Simulation summary

| Crystal | Space group | System | Theory | Result | measured |
|---|---|---|---|---|---|
| ZnHf₄O₂S | P6̄m2 | - | MACE-MPA-0 (machine-learned potential) | elastic constant C44 61.85 GPa; Poisson's ratio (Hill) 0.347; polycrystalline longitudinal elastic wave velocity v_l 4.256 km s⁻¹; S-wave velocity of the polycrystalline material 2.061 km s⁻¹; Debye temperature derived from elastic moduli 279.2 K | - |
| Li2Hg2PSb | R3m | -1.5% uniaxial strain along [1-100] | HISS+SOC | strain energy per atom 1.061 meV/atom; uniaxial stress (tension positive) -1.082 GPa | - |
| Sr3GeO5 | P-43m | - | DFT (r2SCAN) | lowest zone-centre optic mode frequency (negative when imaginary) 93.61 cm^-1 | - |
| Sn3Ge5 | P-43m | - | DFT (LDA) | formation enthalpy 0.05 eV per atom | - |
| Ga₂Rh₃Y | P6/mmm | - | rev-vdW-DF2 | formation enthalpy -0.75 eV per atom | - |
| SrMgTe2 | R-3m | - | DFT-PBEsol | average electron effective mass 0.36 m_0 | - |
| Al₂GaScN₄ | Cmmm | at p = 16 GPa | HSEsol | calculated direct band gap 3.495 eV | - |
| Ge₃C | R3m | - | OFR2 | mean density of states in a window of roughly ±0.2 eV centred on E_F 0.128 states/eV per atom | - |
| SnPd₂Ca | R3̄m | - | hybrid DFT (HSE06) | elastic constant C13 22.75 GPa; elastic constant C33 41.98 GPa; elastic constant C44 22.38 GPa; Poisson's ratio (Hill) 0.256; polycrystalline longitudinal elastic wave velocity v_l 3.588 km s⁻¹; S-wave velocity of the polycrystalline material 2.055 km s⁻¹ | - |
| PtTiS₂Te₂ | P3m1 | - | rVV10 | volume 23.9 Å³ per atom | - |
| MgCa₃O₄ | Cmmm | ε_[001] = -0.8%, uniaxial | r²SCAN+D3(BJ) | calculated direct band gap 4.518 eV | - |
| Fe3Ge | Pm-3n | - | hybrid DFT (HSE06) | volume 12.8 Å³ per atom | Fe3Ge (P63/mmc): volume = 12.21 Å³/atom (diffraction) |
| ordered Sn₀.₄Si₀.₁Ge₀.₅ | Imm2 | (010) in-plane biaxial strain of -3% | DFT (r2SCAN) | volume 26.1 Å³ per atom | - |
| Sc3Rh2Ag | P4/mmm | - | DFT-PBEsol | modulus of rigidity (Hill average) 41.39 GPa; E_Hill 111.5 GPa; elastic constant C11 176.0 GPa; elastic constant C12 104.3 GPa; elastic constant C13 96.64 GPa; elastic constant C33 148.7 GPa | - |
| Mg2Cd3S5 | R3m | at 0.5 GPa | r²SCAN+D4 | calculated energy gap 2.17 eV | - |
| RuCrTiTa | P4mm | - | DFT (r2SCAN) | density ρ 10.75 g/cm³; average distance from each atom to its closest neighbor 2.664 Å; a-axis length 3.081 Å; lattice parameter c 6.218 Å; ⟨d_NN⟩ (Ti site, 14-fold coordination) 2.849 Å | - |